DFT results

* Na2TiF6 [P321]: r²SCAN volume per atom 13.7 Å³ per atom [measured: Na2TiF6 (P-3m1): volume = 13.93 Å³/atom (diffraction)]